Calculated properties

r2SCAN meta-GGA predicts that SnPd2 (space group No. 62) has a share of the positive part of the expansion at 300 K that modes with a negative Grüneisen parameter cancel, by r2SCAN of 0.00 % and a mean linear thermal expansion at 300 K in the full quasi-harmonic approximation by r2SCAN of 16.9 10⁻⁶/K.

r2SCAN meta-GGA predicts that β-V2Cu2O7 (space group No. 15) has a share of the positive part of the expansion at 300 K that modes with a negative Grüneisen parameter cancel, by r2SCAN of 47 %, a mean linear thermal expansion at 300 K in the full quasi-harmonic approximation by r2SCAN of 3.0 10⁻⁶/K and a thermal pressure coefficient from 300 to 1000 K by r2SCAN of 0.78 MPa/K. Measurements on V2Cu2O7 (C2/c) find a linear thermal expansion coefficient of -3.7 10⁻⁶/K (295 to 723 K, high-temperature X-ray diffraction).